orthorhombic HfO2 (hafnium(IV) oxide) (space group #29) was studied in revPBE, where its V/N equals 11.6 Å3/atom. As measured, HfO2 (P21/c) has a volume of 11.53 Å³/atom (diffraction).
trigonal ordered CuGa0.5Al0.5O2 (space group #164) (ε = +1% along [11-20], all other strain components zero) was studied in DFT-PBEsol, where its lowest zone-center optical phonon frequency (negative if imaginary) equals 61.33 cm-1, its direction-averaged optical dielectric constant equals 5.760 and its orientationally averaged refractive index in the long-wavelength limit equals 2.400.
Within MACE-MPA-0 (machine-learned potential), orthorhombic lanthanum scandium oxide (space group #62) (under biaxial strain of -2.4% in the (001) plane) is found to have a V/N of 13.1 Å3/atom. In the lab, unstrained LaScO3 (Pnma) shows a volume of 13.31 Å³/atom (diffraction).
rhombohedral ordered K0.5Li0.5BiO3 (space group #155) (pressure: 9 GPa) was studied in DFT-PBEsol, where its unit cell dimension a equals 5.611 Å, its length of lattice vector c equals 13.86 Å, its density ρ equals 7.382 g/cc, its mean nearest-neighbour (NN) spacing equals 2.087 Å, its minimum distance from K to its nearest neighbors equals 2.397 Å and its longest K bond length in the first coordination shell equals 2.397 Å.